Simulation summary

Li2PbSn2 in I4mm / r2SCAN meta-GGA / formation energy from the elements: -0.19 eV per atom
TiSi2O6 in C2/c / r2SCAN+rVV10 / formation energy from the elements: -3.10 eV per atom
Rb2Pd3Tl4 in R-3m / DFT (PBEsol) / formation energy from the elements: -0.07 eV per atom
SrAgAs in P63/mmc / r2SCAN+rVV10 / formation energy from the elements: -0.92 eV per atom
K2CuNbS4 in C2 / r2SCAN meta-GGA / formation energy from the elements: -1.24 eV per atom
α-glycine (C2H5O2N) / r2SCAN+D4 / formation energy from the elements: -0.63 eV per atom [expt.: formation enthalpy -528.4 kJ/mol (298.15 K, Active Thermochemical Tables evaluation)]
Li3WO3N in Pc / r2SCAN meta-GGA / formation energy from the elements: -1.98 eV per atom
UCoNi2B2 in Cmmm / r2SCAN meta-GGA / formation energy from the elements: -0.33 eV per atom
NaMoO3F in Pc / HSE06 hybrid DFT / formation energy from the elements: -2.16 eV per atom
2H-CdI2 in P-3m1 / optB86b-vdW / formation energy from the elements: -0.57 eV per atom [expt.: formation enthalpy -48 kcal/mol (CdI2 type, 298 K)]
Li2ZrTeO6 in R-3 / r2SCAN meta-GGA / formation energy from the elements: -2.30 eV per atom
ordered SnTe0.5Se0.5 in Pmn21 / r2SCAN+rVV10 / formation energy from the elements: -0.37 eV per atom
ReRhPt in I4mm / r2SCAN meta-GGA / formation energy from the elements: -0.17 eV per atom
Re2O5 in I4/mmm, without spin polarization / r2SCAN meta-GGA / formation energy from the elements: -1.38 eV per atom
K2Lu2HfO6 in C2/m / r2SCAN+rVV10 / formation energy from the elements: -3.27 eV per atom
LaScSi in I4/mmm / r2SCAN+rVV10 / formation energy from the elements: -0.71 eV per atom
CsTaB2O6 in Pmn21 / r2SCAN meta-GGA / formation energy from the elements: -2.79 eV per atom
Ba2DyTaO6 in I4/m / r2SCAN meta-GGA / formation energy from the elements: -3.49 eV per atom
NaMgN in P-6m2 / r2SCAN+rVV10 / formation energy from the elements: -0.29 eV per atom
Rb2Y2W3O13 in C2/c / r2SCAN meta-GGA / formation energy from the elements: -2.71 eV per atom
CuNi2FeO4 in Cmmm / r2SCAN+U / formation energy from the elements: -1.14 eV per atom
ZrNbGe2Sb2 in P4mm / r2SCAN meta-GGA / formation energy from the elements: -0.51 eV per atom
BaBiCuS3 in P4/nmm / DFT (PBE) / formation energy from the elements: -0.89 eV per atom
Na2PtI6 in P312 / r2SCAN+rVV10 / formation energy from the elements: -0.66 eV per atom
Na2PdS2 in Immm / r2SCAN+rVV10 / formation energy from the elements: -0.97 eV per atom
FeSbTe in P21/c, without spin polarization / r2SCAN meta-GGA / formation energy from the elements: 0.03 eV per atom
Li2NiFeO4 in P2/m / r2SCAN+U / formation energy from the elements: -1.69 eV per atom
AcRu2In2B in Cmcm / r2SCAN meta-GGA / formation energy from the elements: -0.39 eV per atom
Cs2Rb2PtH4 in I4/mmm / r2SCAN+rVV10 / formation energy from the elements: -0.32 eV per atom
AgAlS2 in P-4m2 / r2SCAN meta-GGA / formation energy from the elements: -0.88 eV per atom
LiIn2SbO6 in Pmn21 / r2SCAN meta-GGA / formation energy from the elements: -1.87 eV per atom
ZnHf(BO3)2 in R-3 / r2SCAN+rVV10 / formation energy from the elements: -2.80 eV per atom